Simulation summary

formula  space group  case  functional  result  lab value
θ-aluminium oxide  -  -  DFT-r2SCAN  lattice constant a 11.80 Å; lattice constant b 2.908 Å; lattice constant c 5.616 Å  a = 11.795, b = 2.91, c = 5.621 Å (powder, diffraction structure refinement, on the paper's own axes)
CuGd2RbS4  Cmcm  point defect Lu_Gd, 12.5% Lu  DFT-PBEsol  lattice constant a 3.942 Å; lattice constant b 13.64 Å; lattice constant c 13.59 Å; mean distance from the doped site to its 6 nearest neighbours 2.695 Å; change in volume per atom -0.808 %  -
ordered SnPtS1.5Se2.5  P3m1  point defect Fe_Pt (next to 6 Se), 1 in 6  rVV10  lattice constant a 3.787 Å; lattice constant c 22.08 Å; mean distance from the doped site to its 6 nearest neighbours 2.465 Å; change in volume per atom -1.001 %  -
GaNTi2 MAX phase  -  vanadium-on-gallium substitution, 1 in 8  DFT-r2SCAN  lattice constant a 2.989 Å; lattice constant c 13.36 Å; mean distance from the doped site to its 12 nearest neighbours 2.892 Å; change in volume per atom 0.183 %  -
W3Mo8  C2/m  -  DFT-r2SCAN  lattice constant a 9.981 Å; lattice constant b 3.156 Å; lattice constant c 11.37 Å  -
AsBiHf4P2  P-6m2  -  DFT-r2SCAN  lattice constant a 3.770 Å; lattice constant c 12.97 Å; density 11.02 g/cm³; mean distance to the nearest neighbour 2.641 Å; shortest distance between two atoms 2.552 Å  -
ordered ZnSe0.5Te0.5  P3m1  point defect Cl_Te (site 3 of 4), 1 in 12  DFT-r2SCAN  lattice constant a 4.161 Å; lattice constant c 27.28 Å; mean distance from the doped site to its 4 nearest neighbours 2.600 Å; change in volume per atom -0.229 %  -
Au3In4Sn2  P-3m1  -  DFT-r2SCAN  lattice constant a 4.655 Å; lattice constant c 11.60 Å  -